DFT results

GGA-PBEsol predicts that Fe1 Ge1 Te4 Tl2 [I-42m] has a theoretical density of 7.506 g cm⁻³, an average nearest-neighbor distance of 2.797 Å, a unit-cell parameter a of 8.249 Å, a cell parameter along the c axis of 6.813 Å and an average Fe-site bond length (4 nearest neighbors) of 2.580 Å.
Experimentally, H4CoO2Cl2 (C2/m) has a density of 2.477 g/cm³ (298 K, specific gravity 25/25 C). GGA-PBE predicts that H4CoO2Cl2 [Immm] (remark: doubtful: the cell's symmetry or starting geometry may have kept it from a lower structure) has a theoretical density of 2.265 g cm⁻³, an average nearest-neighbor distance of 1.368 Å, a unit-cell parameter a of 3.605 Å, a cell parameter along the b axis of 8.109 Å, a cell parameter along the c axis of 8.320 Å and an average Co-site bond length (2 nearest neighbors) of 2.015 Å.
DFT-LDA predicts that C3 O8 Sn1 [C2/m] has a theoretical density of 4.522 g cm⁻³, an average nearest-neighbor distance of 1.568 Å, a unit-cell parameter a of 9.366 Å, a cell parameter along the c axis of 4.484 Å and an average C-site bond length (6 nearest neighbors) of 1.772 Å.
GGA-PBE predicts that InGaAlP3 (indium gallium aluminum phosphide) [Cm] (57% unlike-species pairs, Cm ordering) has a theoretical density of 3.730 g cm⁻³, an average nearest-neighbor distance of 2.408 Å, a unit-cell parameter a of 6.924 Å, a cell parameter along the b axis of 12.00 Å, a cell parameter along the c axis of 6.925 Å and a ∠(a, c) of the conventional cell of 109.5 deg.
GGA-PBE gives TiSiN2O [P21] a theoretical density of 2.769 g cm⁻³, an average nearest-neighbor distance of 1.722 Å, a unit-cell parameter a of 5.623 Å, a cell parameter along the b axis of 5.069 Å, a cell parameter along the c axis of 5.691 Å and a ∠(a, c) of the conventional cell of 117.5 deg.
r2SCAN meta-GGA gives Sn9Ge3O16 [C222] a theoretical density of 6.015 g cm⁻³, an average nearest-neighbor distance of 1.981 Å, a unit-cell parameter a of 11.93 Å, a cell parameter along the b axis of 12.07 Å, a cell parameter along the c axis of 5.911 Å and an average Ge-site bond length (6 nearest neighbors) of 1.926 Å.
r2SCAN meta-GGA predicts that As4 Ge3 [P63] has a theoretical density of 4.587 g cm⁻³, an average nearest-neighbor distance of 2.475 Å, a unit-cell parameter a of 10.43 Å, a cell parameter along the c axis of 3.979 Å and a closest interatomic contact involving germanium of 2.474 Å.
When GeTe (R3m) is measured, the density is 6.14 g/cm³. GGA-PBE predicts that germanium(II) telluride [F-43m] has a theoretical density of 4.340 g cm⁻³, an average nearest-neighbor distance of 2.919 Å, a unit-cell parameter a of 6.742 Å and a closest interatomic contact involving germanium of 2.919 Å.
DFT-LDA predicts that Nb1 O8 Ti1 V1 W1 [Cm] has a theoretical density of 5.842 g cm⁻³, an average nearest-neighbor distance of 1.871 Å, a unit-cell parameter a of 12.22 Å, a cell parameter along the b axis of 3.874 Å, a cell parameter along the c axis of 6.394 Å and a ∠(a, c) of the conventional cell of 109.0 deg.
GGA-PBE predicts that HfZrSn2O8 (hafnium zirconium tin oxide) [Cmm2] has a theoretical density of 6.896 g cm⁻³, an average nearest-neighbor distance of 2.092 Å, a unit-cell parameter a of 6.856 Å, a cell parameter along the b axis of 6.864 Å, a cell parameter along the c axis of 6.499 Å and an average Sn-site bond length (6 nearest neighbors) of 2.094 Å.
As measured, RhAl (Pm-3m) has a density of 8.1 g/cm³ (X-ray). GGA-PBEsol gives RhAl [P-6m2] a theoretical density of 7.787 g cm⁻³, an average nearest-neighbor distance of 2.540 Å, a unit-cell parameter a of 2.889 Å, a cell parameter along the c axis of 3.832 Å and an average Al-site bond length (12 nearest neighbors) of 2.715 Å.
Measurements on SiC (4H, P63mc) find a density of 3.2 g/cm³. GGA-PBE gives carborundum [R-3m] a theoretical density of 3.002 g cm⁻³, an average nearest-neighbor distance of 1.762 Å, a unit-cell parameter a of 3.097 Å, a cell parameter along the c axis of 16.02 Å and an average C-site bond length (4 nearest neighbors) of 1.836 Å.
In the lab, LaH2 (Fm-3m) shows a density of 5.14 g/cm³ (fcc) and a = 5.66 Å (fcc, approximate value, X-ray diffraction). GGA-PBEsol predicts that fluorite-type lanthanum dihydride [Fm-3m] has a theoretical density of 5.353 g cm⁻³, an average nearest-neighbor distance of 2.421 Å, a unit-cell parameter a of 5.592 Å and an average La-site bond length (8 nearest neighbors) of 2.421 Å.
GGA-PBEsol predicts that Y2Ru3Fe3Si4 (yttrium ruthenium iron silicide) [P2/m] has a theoretical density of 7.177 g cm⁻³, an average nearest-neighbor distance of 2.456 Å, a unit-cell parameter a of 5.158 Å, a cell parameter along the b axis of 7.261 Å, a cell parameter along the c axis of 5.296 Å and a ∠(a, c) of the conventional cell of 117.4 deg.
GGA-PBEsol predicts that Sr2SnNbO6 (strontium tin niobium oxide) [P4/mmm] has a theoretical density of 5.982 g cm⁻³, an average nearest-neighbor distance of 2.186 Å, a unit-cell parameter a of 4.051 Å, a cell parameter along the c axis of 8.167 Å and an average Sn-site bond length (6 nearest neighbors) of 2.045 Å.
GGA-PBE predicts that Pb3HfNb2O9 [Cmmm] has a theoretical density of 9.030 g cm⁻³, an average nearest-neighbor distance of 2.207 Å, a unit-cell parameter a of 5.807 Å, a cell parameter along the b axis of 17.43 Å, a cell parameter along the c axis of 4.106 Å and an average Nb-site bond length (6 nearest neighbors) of 2.042 Å.
GGA-PBEsol gives GdLaSi4 (gadolinium lanthanum silicide) [I-4m2] a theoretical density of 5.658 g cm⁻³, an average nearest-neighbor distance of 2.589 Å, a unit-cell parameter a of 4.154 Å, a cell parameter along the c axis of 13.89 Å and an average La-site bond length (12 nearest neighbors) of 3.152 Å.
GGA-PBE gives Ni3Pd [Pmmn] a theoretical density of 9.666 g cm⁻³, an average nearest-neighbor distance of 2.508 Å, a unit-cell parameter a of 4.207 Å, a cell parameter along the b axis of 5.152 Å, a cell parameter along the c axis of 4.478 Å and a closest interatomic contact involving palladium of 2.579 Å.
Measurements on BaAg2As2 (I4/mmm) find a = 4.603, c = 10.867 Å (295 K, diffraction). GGA-PBE predicts that BaAg2As2 [I4/mmm] has a theoretical density of 6.925 g cm⁻³, an average nearest-neighbor distance of 2.868 Å, a unit-cell parameter a of 4.594 Å, a cell parameter along the c axis of 11.43 Å and an average Ag-site bond length (4 nearest neighbors) of 2.760 Å.
GGA-PBE predicts that Al1 Fe6 N2 Sb1 [Fm-3m] has a theoretical density of 7.421 g cm⁻³, an average nearest-neighbor distance of 2.087 Å, a unit-cell parameter a of 7.709 Å and an average Sb-site bond length (8 nearest neighbors) of 2.725 Å.
In the lab, SrZrO3 (Pnma) shows a density of 5.48 g/cm³. GGA-PBEsol predicts that SrZrO3 [P4/mbm] has a theoretical density of 5.484 g cm⁻³, an average nearest-neighbor distance of 2.188 Å, a unit-cell parameter a of 5.740 Å, a cell parameter along the c axis of 4.169 Å and an average Zr-site bond length (6 nearest neighbors) of 2.085 Å.
GGA-PBEsol predicts that NbWCo4 [F-43m] (+1.5% uniaxial strain along [001]) has a theoretical density of 11.86 g cm⁻³, an average nearest-neighbor distance of 2.447 Å, a distance from cobalt to the closest atom in its first coordination shell of 2.310 Å, a longest Co bond length in the first coordination shell of 2.345 Å and an avg. transverse strain εT of -0.504 %.
GGA-PBEsol predicts that the Ta-Ti-Al compound TaTiAl6 [C2/m] has a theoretical density of 5.205 g cm⁻³, an average nearest-neighbor distance of 2.695 Å, a unit-cell parameter a of 9.367 Å, a cell parameter along the b axis of 3.817 Å, a cell parameter along the c axis of 7.639 Å and a ∠(a, c) of the conventional cell of 114.1 deg.
GGA-PBEsol gives InTl2GaSe4 [P2/m] a theoretical density of 7.526 g cm⁻³, an average nearest-neighbor distance of 2.798 Å, a unit-cell parameter a of 6.810 Å, a cell parameter along the b axis of 3.923 Å, a cell parameter along the c axis of 7.510 Å and a ∠(a, c) of the conventional cell of 90.28 deg.